{"compound": "RuGa2", "space_group": "Fddd", "method": "DFT (PBEsol)", "isotropic shear modulus μ (Hill approximation) [GPa]": 98.98, "aggregate Young's modulus Y (VRH) [GPa]": 251.3, "ν (Hill average)": 0.270, "longitudinal sound velocity vl (polycrystalline) [km s⁻¹]": 5.718, "speed of sound (shear waves, polycrystal) [km s⁻¹]": 3.211, "Debye characteristic temperature from elastic data [K]": 442.8, "experiment": "Debye temperature = 450 K (orthorhombic TiSi2 type, ceramic, from elastic constants, ultrasonic pulse echo)"}
{"compound": "Ca2CuAuO4", "space_group": "P4/mmm", "method": "DFT (PBEsol)", "min. optical phonon freq. at Γ (imag. as negative) [cm^-1]": -119.4}
{"compound": "Sr2Mg2Pd2SnGe3", "space_group": "No. 5", "method": "HISS", "cell volume per atom [Å3/atom]": 21.8}
{"compound": "Na2AgAuF8", "space_group": "No. 69", "method": "PET-MAD-S 1.6 (machine-learned potential)", "cell volume per atom [Å3/atom]": 13.5}
{"compound": "LaSc2In", "space_group": "No. 123", "method": "HSE06 hybrid DFT", "E_f [eV/atom]": -0.24}
{"compound": "AlHfIr2", "space_group": "No. 225", "method": "AM05", "D(E) averaged from about 0.2 eV below to about 0.2 eV above EF [states/eV per atom]": 0.889, "average electron speed at the Fermi level [10⁵ m/s]": 3.096}
{"compound": "CsRbTlInO4", "space_group": "No. 10", "method": "r2SCAN meta-GGA", "lattice parameter a [angstrom]": 5.967, "lattice constant b [angstrom]": 3.450, "c-axis lattice parameter [angstrom]": 6.854, "ρ [g/cm^3]": 7.391, "avg. NN distance rNN [angstrom]": 2.422, "conventional unit-cell parameter β [°]": 106.7}
{"compound": "CsRbGeBr4", "space_group": "I4mm", "system": "+2% biaxial strain in the (110) plane, other dimensions held", "method": "r2SCAN meta-GGA", "calculated band gap [eV]": 1.45}
{"compound": "IrRhPt10", "space_group": "No. 139", "system": "+1.5% biaxial strain in the (001) plane", "method": "r2SCAN meta-GGA", "remark": "without LO-TO splitting", "highest-frequency Γ mode without LO–TO splitting [cm^-1]": 201}
{"compound": "BaIn2TeSe3", "space_group": "No. 5", "method": "r2SCAN meta-GGA", "distance from barium to the closest atom in its first coordination shell [angstrom]": 3.437, "maximum first-shell bond length around barium [angstrom]": 3.569}
{"compound": "BiSeBr (bismuth selenobromide)", "space_group": "No. 186", "system": "+0.75% biaxial strain in the (0001) plane", "method": "rVV10", "E(ε) − E(0) [meV atom⁻¹]": 0.660, "direction-averaged in-plane stress σip (positive for tension) [GPa]": 0.433}
{"compound": "MgNiO2", "space_group": "Pmmm", "method": "AM05", "cell volume per atom [Å3/atom]": 9.0}
{"compound": "wurtzite boron phosphide", "system": "+1.6% uniaxial strain along [0001]", "method": "HSE06 hybrid DFT", "calculated band gap [eV]": 1.80, "experiment": "unstrained BP (adamantine, F-43m): band gap = 2.0 eV (300 K)"}
{"compound": "Pb2Sn2SeSTe2", "space_group": "No. 6", "method": "SOGGA11", "maximum zone-centre phonon frequency ω_max of the modelled cell [cm^-1]": 166.7, "ΔE_mix vs. P21/m PbSnSTe and P21/m PbSnSeTe [meV atom⁻¹]": 3.047}
{"compound": "MoTaC2", "space_group": "No. 156", "method": "r2SCAN+SOC", "D(E) averaged from about 0.2 eV below to about 0.2 eV above EF [states/eV per atom]": 0.422}
{"compound": "Al3GaN2AsSb", "space_group": "Pmm2", "method": "SCAN", "remark": "doubtful: it includes the strain energy of another functional's geometry", "E_f [eV/atom]": -0.54}